First-principles data

According to PBEsol+D4+SOC, Sr2SeF2 (I4/mmm) has a conduction-band effective mass of 0.58 m0. At the MACE-MPA-0 (machine-learned potential) level, Pt2Cu3Ni3 (Fmmm, #69) shows a B0 of 175 GPa. According to PET-OMat-S (machine-learned potential), Be2SnGeAs4 (I-4, #82) (+2% isotropic strain within the (001) plane) has a strain energy of 5.759 meV per atom and a mean in-plane normal stress in the tension-positive convention of 2.112 GPa. At the MACE-MPA-0 (machine-learned potential) level, Mg5CdHfO8 (Immm, #71) shows a vt (polycrystal) of 3.653 km s⁻¹ and an elastic Debye temperature θD of 536.3 K. At the r2SCAN meta-GGA level, GaAlB2N4 (Cm, #8) (-1.6% isotropic strain within the (100) plane) shows a d_max from N to its first coordination shell of 1.885 angstrom and a lattice strain Δd/d0 of the (100) planes of 0.744 %. According to HISS, Rb5CuO2Te (P4/mmm, #123) has an atomic volume of 33 A^3/atom. According to r2SCAN-L, Zr6In2N (Fm-3m) has a density of states N(E) averaged over approximately EF ± 0.2 eV of 1.200 states/eV per atom. At the optB88-vdW level, Ag3NbSe2Te2 (Cmm2, #35) (remark: doubtful: it includes the strain energy of another functional's geometry) shows an enthalpy of formation of -0.3 eV per atom. At the r2SCAN+D3(BJ) level, C6Br4O6Ru2 (C2/m, #12) (at 1 gigapascals) (remark: without LO-TO splitting) shows a highest phonon wavenumber at q = 0 (without LO–TO splitting) of 2181 1/cm. At the r2SCAN meta-GGA level, ScSb2SeS3Br (Cm, #8) shows a density ρ of 4.441 g/cm³, an average distance from each atom to its closest neighbor of 2.672 angstrom, a lattice parameter along the a axis of 12.77 angstrom, a b-axis lattice constant of 3.785 angstrom, a lattice parameter c of 9.580 angstrom and a lattice angle β of the conventional cell of 118.6 deg. According to HSE06 hybrid DFT, Na2Li2CaP2 (R-3m, #166) has a calculated smallest valence-to-conduction band gap at the same k-point of 2.036 eV, a G_VRH of 30.58 GPa, a modulus of elasticity (Hill average) of 72.81 GPa, an elastic constant C11 of 93.75 GPa, an elastic constant C12 of 21.01 GPa and an elastic constant C13 of 19.67 GPa. At the r2SCAN meta-GGA level, NiAl2 (P-62m, #189) shows a density of states N(E) averaged over approximately EF ± 0.2 eV of 0.356 states/eV per atom. At the PET-OMat-S (machine-learned potential) level, Y4Rh4Pb3Si (I4mm, #107) shows an atomic volume of 22 A^3/atom. According to DFT (PBEsol), YSi2TaS8 (I-4m2, #119) has an enthalpy of formation of -0.9 eV per atom. At the PET-MAD-S 1.6 (machine-learned potential) level, Zr3AgZn2 (P4/mmm, #123) shows a lowest optical-branch frequency at the BZ center (negative for an imaginary mode) of 81.71 1/cm. According to PET-OMat-S (machine-learned potential), BeZn3S4 (I-42m, #121) has a lowest optical-branch frequency at the BZ center (negative for an imaginary mode) of 102.0 1/cm. According to GAM, InGa4P5 (Imm2) has an enthalpy of formation of -0.3 eV per atom. At the DFT (PBEsol) level, PdAgO2 (Pmmm, #47) (+1% isotropic strain within the (001) plane) shows a density of states N(E) averaged over approximately EF ± 0.2 eV of 0.402 states/eV per atom, a ⟨vF⟩ of 3.404 10⁵ m/s, a strain energy of 1.183 meV per atom and a mean in-plane normal stress in the tension-positive convention of 1.467 GPa. According to AM05, Sn3Ge2 (Imm2, #44) has an atomic volume of 30 A^3/atom. According to HSE06 hybrid DFT, WAu3 (P6_3/mmc, #194) has an atomic volume of 17 A^3/atom. At the HSE06 hybrid DFT level, NaAlSi (P-6m2) shows an atomic volume of 24 A^3/atom. When NaAlSi (P4/nmm) is measured, the volume is 21.03 Å³/atom (diffraction). According to r2SCAN meta-GGA, NaZn2AlO4 (I-42m, #121) has a density ρ of 4.315 g/cm³, an average distance from each atom to its closest neighbor of 1.881 angstrom, a lattice parameter along the a axis of 4.832 angstrom, a lattice parameter c of 8.068 angstrom and an average distance from the Na site to its 4 nearest neighbors of 2.238 angstrom. According to r2SCAN meta-GGA, GaAl3AsP3 (P3m1, #156) (remark: without LO-TO splitting) has a highest phonon wavenumber at q = 0 (without LO–TO splitting) of 450 1/cm. At the DFT (PBEsol) level, PbPtO4 (I4_1md, #109) (with the lattice vectors of SnPtO4) shows a lowest optical-branch frequency at the BZ center (negative for an imaginary mode) of -164.7 1/cm.